Simulation summary

crystal, symmetry, system, functional, result, experiment
monoclinic Li3AlGa2O6, No. 12, -, PBEsol, mean atomic volume 9 Å3/atom, -
tetragonal ordered AlAs0.25Sb0.75, No. 115, +1% uniaxial strain parallel to [100], LDA, strain energy 0.730 meV per atom; uniaxial normal stress (compression negative) 0.854 GPa, -
tetragonal Fe2IrZn, No. 123, -, r2SCAN, calculated band gap Eg 0.0 eV, -
1T-PtS2, -, -, HSE06+D3(BJ), mean atomic volume 17 Å3/atom, volume 18.26 Å³/atom (diffraction)